PbCdSeTe (space group No. 160) by HSEsol => calculated smallest direct gap 1.238 eV
4H diamond (C) (space group No. 194) by PBE0 => calculated smallest direct gap 7.583 eV; vs experiment: C (diamond, Fd-3m): smallest direct gap 7.3 eV (Γ25'v to Γ15c)
PbSnSe2 (space group No. 99) by rev-vdW-DF2 (remark: doubtful: the gap is so narrow that the bands may be crossed or inverted) => calculated smallest direct gap 0.486 eV
Na2Zn2CSe (space group No. 99), uniaxial strain ∥ [110]: +1.5% by WC => calculated smallest direct gap 0.645 eV
ordered Ga0.5Al0.5N (space group No. 156), (10-10) plane strained biaxially by -0.8% by HSE06@PBE => calculated smallest direct gap 3.942 eV
SnSi2Ge3 (space group Imm2), -3% uniaxial strain along [010] by GLLB-SC => calculated smallest direct gap 0.793 eV
Cd2HgS2Se (space group No. 44) by PBE => calculated smallest direct gap 0.203 eV
Tl3GeF7 (space group P4/mbm) by PBE0@PBE => calculated smallest direct gap 5.479 eV
Sr2CaMoO6 (space group Fm-3m), at 1.5 GPa by PBEsol => calculated smallest direct gap 2.091 eV; vs experiment: Sr2CaMoO6 (P21/c) at ambient pressure: optical gap 2.7 eV (at room temperature, from the onset of optical absorption)
LiSbBr4 (space group P2/m), at 1 GPa by HSE06 => calculated smallest direct gap 2.673 eV
α-LiBO2, (001) plane strained biaxially by -0.5% by PBEsol => calculated smallest direct gap 5.460 eV; vs experiment: unstrained LiBO2 (P21/c): optical gap 7.56 eV (vacuum-UV transmission cutoff)
VReS4, sheet by HSE06 => calculated smallest direct gap 1.867 eV
ordered Sn0.5Ge0.5Sb2Te4, 2D sheet, uniaxial strain of +1.6% in the sheet plane, transverse to the shortest primitive vector by PBE+D3(BJ) (remark: doubtful: the gap is so narrow that the bands may be crossed or inverted) => calculated smallest direct gap 0.289 eV
NaSbBr2Cl2 (space group Pm), +3% biaxial strain in the (100) plane, other dimensions held by LDA => calculated smallest direct gap 1.943 eV
ordered W0.5Mo0.5O3 (space group No. 225) by HSE06@PBE (remark: doubtful: the smearing may have much effect on the result) => calculated smallest direct gap 1.797 eV
SnZrO3 (space group No. 160), (0001) plane strained biaxially by +1% by HSE06 => calculated smallest direct gap 3.665 eV
β-K2CO3 (space group C2/c) by rev-vdW-DF2 => calculated smallest direct gap 3.616 eV
Cs2Ga2Br3Cl3 (space group Fmm2) by LDA => calculated smallest direct gap 1.438 eV
NaLaSn2O6 (space group No. 121) by HSE06@PBE => calculated smallest direct gap 3.251 eV
BeCd3Zn2S6 (space group No. 156) by LDA (VWN) => calculated smallest direct gap 1.279 eV
Al2PAs (space group P3m1) by GLLB-SC => calculated smallest direct gap 3.333 eV
TaF5 (space group No. 87) by LDA => calculated smallest direct gap 5.062 eV
delafossite ScCuO2 (space group No. 166), uniaxial strain ∥ [0001]: +1.2% by PBE0 => calculated smallest direct gap 4.475 eV; vs experiment: unstrained ScCuO2 (3-layer polytype, R-3m): optical gap 3.88 eV (powder, UV-vis absorption spectra)
ordered GeS0.5Se0.5 (space group No. 11), uniaxial [010] strain of +1.5%, laterally clamped by GW (G0W0@PBE) => calculated smallest direct gap 1.424 eV; vs experiment: unstrained GeS0.5Se0.5 (alloy, Pnma): smallest direct gap 1.38 eV (polarised absorption and photoreflectance)
ordered Sn0.5Si0.5S2 (space group No. 82) by GLLB-SC => calculated smallest direct gap 3.900 eV
YTaO4 (space group No. 115), at p = 16 GPa by GW (G0W0@PBE) => calculated smallest direct gap 4.159 eV; vs experiment: YTaO4 (C2/c) at ambient pressure: band gap 5.0 eV (transmittance)
ordered In0.5Ga0.5S0.5Se0.5 (space group No. 156), (0001) plane strained biaxially by +3% by PBE+D3(BJ) => calculated smallest direct gap 0.212 eV
BaO (space group P4/nmm) by PBE (remark: doubtful) => calculated smallest direct gap 3.053 eV; vs experiment: BaO (NaCl type, Fm-3m): smallest direct gap 3.98 eV (single crystal, 2 K, direct gap at X point)
ordered Mg0.25Zn0.75O (space group No. 156), uniaxial strain ∥ [0001]: -3% by rSCAN => calculated smallest direct gap 1.685 eV; vs experiment: Mg0.25Zn0.75O (alloy, P63mc): band gap 3.83 eV (film, optical absorption)
InGaAlAs3 (space group No. 156), cell parameters taken from InGaAlSb3 by PBEsol0 => calculated smallest direct gap 0.650 eV
ordered AlTa0.5Nb0.5O4 (space group No. 8), under biaxial strain of +1.5% in the (001) plane, other dimensions fixed by WC => calculated smallest direct gap 3.675 eV
monoclinic ZrO2 (space group No. 14) by HSE06@PBE => calculated smallest direct gap 5.636 eV; vs experiment: smallest direct gap 5.3 eV (monoclinic, electron energy loss spectroscopy)